Simulation summary

Q: What does PBEsol give for the (010) surface of ordered AlP0.4As0.6 [No. 8] (7.9 Å film)?
A: The calculated direct band gap is 1.357 eV.

Q: What does PET-MAD-S 1.6 (machine-learned potential) give for the (11-20) surface of BaSrF4 [R-3m] (4.3 Å film)?
A: The γ_surf is 0.5 J/m2.

Q: What does RPBE give for the (100) surface of stishovite (silica) (6.3 Å film)?
A: The CBM depth below vacuum is 4.2 eV.
Experiment gives SiO2 (phase not stated) an electron affinity of 0.9 eV.

Task: estimate the PET-OMat-S (machine-learned potential) result for N_C (site 5 of 5) in Hf2Si3C5 [No. 156] (1 in 15).
Answer: energy of substitution -1.3 eV

Q: What does PW91 give for the (10-10) surface of Fe2Ni [P-3m1] (16.8 Å film)?
A: The near-Fermi-level density of states (DOS, window half-width ≈ 0.2 eV) is 1.091 states/eV per atom, the spin polarization near the Fermi level is -46.38 % and the largest local magnetic moment (spin contribution) is 2.906 μ_B.

Q: What does MACE-MPA-0 (machine-learned potential) give for the (001) surface of rock-salt lead sulfide [No. 225] (17.5 Å film)?
A: The γ_surf is 0.2 J/m2.

Task: estimate the PBEsol result for alpha-iron.
Answer: a 2.788 Å, crystallographic density Dx 8.561 g/cc, ⟨dNN⟩ 2.414 Å and minimum interatomic distance 2.414 Å
In experiments on it, a = 2.87 Å (α) and the density is 7.87 g/cm³ (α).

Q: What does r2SCAN give for the (001) surface of CrB-type VB [Cmcm] (7.4 Å film) (remark: doubtful: it includes the strain energy of another functional's geometry)?
A: The γ_surf is 4.0 J/m2.

Task: estimate the LDA result for V_Sc⁰ in ordered Sc0.5Al0.5N [No. 12] (32-atom cell) (remark: doubtful).
Answer: total spin magnetic moment of the cell 0.079 μ_B and largest local magnetic moment (spin contribution) 0.034 μ_B

Task: estimate the PBE+D3(BJ) result for an isolated sheet of AsSbSeTe2 [No. 160] (2 layers).
Answer: ⟨dNN⟩ 2.882 Å, out-of-plane distance between the outermost atoms 16.47 Å and mean interlayer distance 9.649 Å

Task: estimate the PBEsol result for Te_In⁰ (site 1 of 3) in ordered In0.5Ga0.5Te [No. 6] (24-atom cell) (remark: doubtful).
Answer: near-Fermi-level density of states (DOS, window half-width ≈ 0.4 eV) 0.422 states/eV per atom

Q: What does r2SCAN give for Fe_Cd (site 2 of 2) in AlCd2AgTe4 [No. 38] (12.5% Fe)?
A: The total spin magnetic moment of the cell is 4 μ_B and the largest local magnetic moment (spin contribution) is 3.388 μ_B.

Q: What does HSE06@PBE give for an isolated sheet of r-boron nitride [No. 160] (5 layers)?
A: The calculated bandgap is 5.2 eV.
As measured, BN (R3m) has an optical gap of 6.15 eV (film, 1 layer, 4 K, deep-UV reflectance contrast).

Task: estimate the r2SCAN result for the (110) surface of β-platinum(II) iodide (10.3 Å film).
Answer: ionization potential (IP) 5.5 eV

Q: What does PBE give for the (11-20) surface of HgSiN2 [No. 156] (9.4 Å film) (remark: doubtful: the cells may differ in a second way, such as a distortion that only some of them made, so their differences needn't come from the stated change)?
A: The γ_surf is -1.1 J/m2.

Q: What does PBEsol give for Si_C⁰ (next to 1 Ge and 3 Si) in GeSiC [No. 156] (24-atom cell)?
A: The mean outward relaxation of the nearest neighbours around the defect is 0.243 Å and the maximum host-atom displacement is 0.265 Å.

Q: What does PBE give for an isolated sheet of GeSb2Se2Te2 [No. 160] (1 layer) (remark: doubtful)?
A: The CBM depth below vacuum is 5.0 eV.

Q: What does PBEsol+D3+SOC give for the (001) surface of ordered GaP0.5As0.5 [No. 12] (13.6 Å film)?
A: The workfunction is 5.0 eV.

Task: estimate the r²SCANh result for wurtzite SiGe [P63mc].
Answer: calculated bandgap 1.1 eV
In experiments on Si0.5Ge0.5 (alloy, amorphous), the optical gap is 1.45 eV (film, hydrogenated a-Si,Ge:H, about 50 at.% Ge, glow discharge, Tauc plot).

Q: What does PBEsol give for the (0001) surface of C40 TaSi2 [P6422] (8.7 Å film)?
A: The γ_surf is 2.6 J/m2.

Task: estimate the PBE result for MoWNbSi6 [No. 107].
Answer: a 3.239 Å and unit cell dimension c 24.01 Å

Task: estimate the PBE result for V_C⁰ in PbGeCSi [No. 160] (28-atom cell, from the pure elements).
Answer: defect formation energy -1.1 eV

Q: What does HSE06 give for the (100) surface of InScLi2O4 [No. 119] (4.2 Å film)?
A: The CBM depth below vacuum is 2.3 eV.

Q: What does optB88-vdW give for the (101) surface of InTe [I4/mcm] (10.7 Å film) (remark: doubtful: it includes the strain energy of another functional's geometry)?
A: The γ_surf is 0.5 J/m2.